RhCo$_4$Ga$_5$ in No. 123 | PET-OMat-S (machine-learned potential) | volume 12.4 Å³/atom
IrPtNi$_2$Al$_4$ in No. 12 | PET-OMat-S (machine-learned potential) | volume 13.3 Å³/atom
HgZn2Te3 in I-4m2 | r²SCAN | volume 30.7 Å³/atom
Pb5STe3Se in Imm2 | r²SCAN | volume 32.1 Å³/atom
CoIrAl$_6$ in No. 8 | PBEsol | volume 14.7 Å³/atom
InRhCu$_{10}$ in No. 8 | PBEsol | volume 12.3 Å³/atom
Ir$_3$B$_2$ in No. 43 | MACE-MPA-0 (machine-learned potential) | volume 12.0 Å³/atom
VRu$_2$Zn in No. 225 | r²SCAN | volume 13.2 Å³/atom
NiCo$_3$ in No. 221 | EAM (force field) | volume 11.1 Å³/atom
La2ZnPtO6 in P21/c | PBEsol | volume 12.4 Å³/atom
ScAuSn in P-62m | PET-MAD-S 1.6 (machine-learned potential) | volume 21.0 Å³/atom; vs lab value: ScAuSn (F-43m): volume 22.04 Å³/atom (diffraction)
Ag2CuSbSe4 in I-42m | MACE-MPA-0 (machine-learned potential) | volume 26.8 Å³/atom
Ti$_5$Ru$_6$Al in No. 71 | r²SCAN | volume 14.2 Å³/atom
Co2CuAl4 in I4/mmm | PBEsol | volume 13.3 Å³/atom
Zr$_2$Ti$_3$O$_5$ in No. 12 | r²SCAN | volume 12.0 Å³/atom
V$_4$CrW in No. 10 | r²SCAN | volume 13.3 Å³/atom
Zr$_6$CuGaGe in No. 174 | PET-OMat-S (machine-learned potential) | volume 20.2 Å³/atom
Au2Cu3InSn6 in R-3 | PBEsol | volume 21.2 Å³/atom
Hf6HgBi2 in P-62m | r2SCAN+rVV10 | volume 22.3 Å³/atom
YSe$_2$ in No. 2 | r2SCAN+D3(BJ)-ATM | volume 26.2 Å³/atom
MoNiSi in No. 62 | PET-OMAD-S (machine-learned potential) | volume 12.4 Å³/atom
Ti$_3$Nb$_2$MoSi$_2$ in No. 5 | PBEsol | volume 15.2 Å³/atom
TlLaIn$_2$Cl$_6$ in No. 146 | PET-MAD-S 1.6 (machine-learned potential) | volume 34.4 Å³/atom
Pd$_6$AlIn in No. 225 | r2SCAN+D3(BJ) | volume 15.0 Å³/atom
LaFeCuAl5 in C2 | PBEsol | volume 17.1 Å³/atom
Al$_3$N$_2$P in No. 36 | PBEsol | volume 13.0 Å³/atom
YAgTe$_2$ in No. 164 | MACE-MPA-0 (machine-learned potential) | volume 29.0 Å³/atom
MnFe3Sn2F12 in C2 | r²SCAN | volume 14.3 Å³/atom
ilmenite-type MgTiO$_3$ | rigid-ion Morse (force field) | volume 10.6 Å³/atom; vs lab value: volume 10.26 Å³/atom (diffraction)
Ti$_3$VCN$_3$ in No. 160 | PET-OMAD-S (machine-learned potential) | volume 9.2 Å³/atom
MnAl in No. 221 | PET-OMat-S (machine-learned potential) | volume 12.7 Å³/atom
Ti$_3$Rh$_6$FeCo$_2$ in No. 12 | PBEsol (remark: not the ground state) | volume 13.0 Å³/atom